orthorhombic NiGe (Pnma), +1.6% uniaxial strain along [100] | PBE | volume per atom: 14 Å³/atom [observed: unstrained NiGe (Pnma): volume = 13.40 Å³/atom (diffraction)]
cubic CaTe (calcium telluride) (#225), on the lattice of PbTe | PBE | nearest-neighbor distance averaged over all atoms: 3.277 Å | Ca-site bond length averaged over the 6 nearest neighbours: 3.277 Å
high-temperature clinoenstatite (magnesium metasilicate) (#15), +2% uniaxial strain along [001] | SCAN | theoretical band-gap energy: 5.0 eV [observed: unstrained MgSiO3 (enstatite, Pbca): band gap = 8.8 eV (300 K, normal-incidence specular reflectance)]
InAlAsP (Pmm2), -1% uniaxial strain along [100] | PBE | volume per atom: 25 Å³/atom
ZrS2 (zirconium disulfide), 2D slab, -0.75% uniaxial strain along a shortest lattice vector | GFN1-xTB (tight binding) | strain energy E_s: 0.338 meV/atom | uniaxial stress as force per unit width (positive for tension): -0.351 N/m
2H-barium manganite (#194), at 4.5 GPa | PBEsol (remark: not the ground state) | volume per atom: 13 Å³/atom [observed: BaMnO3 (P63/mmc) at ambient pressure: volume = 13.54 Å³/atom (diffraction)]
hexagonal SrGe2 (strontium digermanide) (#191) | LDA | density ρ: 5.371 g cm⁻³ | nearest-neighbor distance averaged over all atoms: 2.794 Å | lattice constant a: 4.375 Å | lattice constant c: 4.344 Å | Sr-site bond length averaged over the 12 nearest neighbours: 3.331 Å
tetragonal InCuSn (#139) | PET-MAD-S 1.6 (machine-learned potential) | bulk elastic modulus: 62 GPa
Sc2V2CoCu (P4/mmm) | WC | magnetic moment per atom: 0.1 μB/atom
monoclinic Pd2Ni6GeSi7 (#6), -2.25% uniaxial strain along [010], other dimensions held | MS2 | theoretical band-gap energy: 0.0 eV
rhombohedral CrFe3 (#166) | vdW-DF (remark: not the ground state; doubtful) | DOS within ~0.2 eV of E_F: 1.371 states/eV per atom | average v_F: 2.993 10⁵ m/s | spin polarisation of the electronic states near the Fermi level: 9.91 % | largest atomic spin magnetic moment: 1.793 μ_B
orthorhombic WMo3Te8 (#44), -2.25% uniaxial strain along [100] | rev-vdW-DF2 | distance from Mo to its farthest first-shell neighbor: 2.739 Å | ⟨ε_⊥⟩: 0.431 %